Formula, Symmetry, Case, Functional, Remark, Result, observed
Ga1 In1 O6 Sc2, "R3, #146", -, RPBE, doubtful: it includes the strain energy of another functional's geometry, formation energy per atom -2.38 eV per atom, -
rammelsbergite (nickel diarsenide), -, "(100) face, 9.3 Å film", DFT-LDA, -, mean nearest-neighbour (NN) spacing 2.261 angstrom; extent of the slab's atomic coordinates along the surface normal 8.764 angstrom; closest atom–atom distance 2.218 angstrom, -
Al1 In1 N6 Sc4, "C2/m, #12", "(010) face, 4.7 Å film", DFT (PBEsol), -, surface formation energy 3.05 J/m², -
GeBi2Te4, R3m, -, HSE06 hybrid DFT, "doubtful: the step to a band edge, which was taken from another method's bands, may not hold here", computed Eg (direct) 0.490 eV, GeBi2Te4 (R-3m): band gap 0.23 eV
Nb1 Se8 W3, "Pmm2, #25", -, DFT-LDA, -, DOS within ~0.4 eV of EF 0.263 states/eV per atom, -
In3Ga4AlN8, Pm, "C substituting for N (site 4 of 8), 12.5% C", PBEsol+D3(BJ), -, computed ε(lowest unoccupied) − ε(highest occupied) 0.000 eV, -
Al1 As6 Ga4 In1, "P3m1, #156", "point defect As_i^{0}, 36-atom cell, from the pure elements", DFT-LDA, doubtful: it includes the strain energy of another functional's geometry, defect formation energy 2.19 eV, -
2H-tantalum disulfide, -, "two-dimensional structure, 4 layers", r2SCAN meta-GGA, -, electron work function 6.10 eV, TaS2 (P63/mmc): work function 5.6 eV
Hf1 O4 W1, "Cmmm, #65", "(100) face, 13.5 Å film", DFT (PBEsol), -, surface formation energy 0.95 J/m², -
ordered In0.5Ga0.5As, "P3m1, #156", "point defect V_As^{0} (next to 4 Ga), 32-atom cell", DFT (PBEsol), -, average outward breathing displacement of the defect's nearest neighbours -0.177 angstrom; largest displacement of a host atom 0.654 angstrom, -
Sr2ZnS3, Pnma, -, PET-MAD-S 1.6+D3(BJ) (machine-learned potential), -, formation energy per atom -2.05 eV per atom, -
TaPbSe2, P-6m2, -, DFT (PBE), -, cell volume per atom 25.0 Å3/atom, volume 23.96 Å³/atom (diffraction)
2H-tungsten disulfide, -, "point defect S_W^{0}, 24-atom cell", revTPSS, -, computed largest energy gap near the Fermi level 0.333 eV, "undoped WS2 (P63/mmc): band gap 1.4 eV (bulk, indirect)"
Pt1 Sn2 Zn1, "P-3m1, #164", "(10-10) face, 11.4 Å film", DFT (PBEsol), -, electron work function 4.32 eV, -
hexagonal indium nitride, -, "point defect In_i^{0}, 36-atom cell, In-rich", r2SCAN+D3(BJ), doubtful: it includes the strain energy of another functional's geometry, defect formation energy 6.05 eV, -
ordered ZnS0.2Se0.8, "R3m, #160", "(11-20) face, 4.0 Å film", DFT (PBE), -, electron affinity 3.41 eV, -